tetragonal TlInTe2 (I4/mcm) was studied in r²SCAN, where its magnetization M equals 0.00 μB per atom.
ThCeO4 (Pmmn) was studied in r²SCAN, where its mass density equals 8.60 g/cm³, its energy relative to competing phases equals 7 meV atom⁻¹ and its cohesive energy Ec equals 7.49 eV per atom.
Within the study of a defect (r2SCAN, along one configuration coordinate), Li(Zn) in SnZn2S4 (I-4) is found to have an acceptor-related photoluminescence bandwidth (room temperature) of 0.42 eV and a total Huang-Rhys (HR) factor of the defect centre of 23.3.
Within r²SCAN, the (0001) surface of Sr4O3F2 (R-3m) is found to have a surface energy γ of 0.30 J/m².
In experiments on WO2 (P21/c), the volume is 11.09 Å³/atom (diffraction). WO2 (R3m) was studied in r2SCAN+D4, where its volume equals 11.5 Å³/atom.
In experiments on In0.5Al0.5P (alloy, F-43m), the smallest direct gap is 2.69 eV (film, 5 K). Within evGW0 from r2SCAN, ordered In0.5Al0.5P (Pna2_1) is found to have a minimum vertical QP gap in eigenvalue-only self-consistent GW with fixed W (evGW0) of 2.85 eV.
Nb9PdS16 (P-3m1) was studied in r²SCAN, where its incompressibility equals 82 GPa.
Pt2Dy2O7 (Fd-3m) was studied in r²SCAN, where its incompressibility equals 217 GPa.
the (0001) Sn4Zr9C6 surface (R-3m) was studied in r²SCAN, where its H2O adsorption energy ΔE_ads in the molecular state from r2SCAN equals -0.18 eV.
Be2SbI (I-42d) was studied in r²SCAN, where its volume equals 24.2 Å³/atom.
LiAgF6 (R-3) was studied in r2SCAN+rVV10, where its incompressibility equals 34 GPa.
Within HSE, NbReO6 (P21) is found to have a calculated band gap Eg of 2.72 eV.
The (10-11) surface of BaMo6O12 (R-3) was studied in r²SCAN (remark: may be polar), where its surface energy γ equals 0.93 J/m².
Within DD-r2SCANH with spin-orbit coupling, ordered In0.25Al0.75Sb (Pmn2_1) is found to have an Eg^dir − Eg (DD-r2SCANH) of 0.03 eV.
Within r²SCAN, ZnRh2Ru3Si4 (C2/m) is found to have a magnetization M of 0.00 μB per atom.
Ac2SbTe (P4/mmm) was studied in r2SCAN+rVV10, where its incompressibility equals 56 GPa.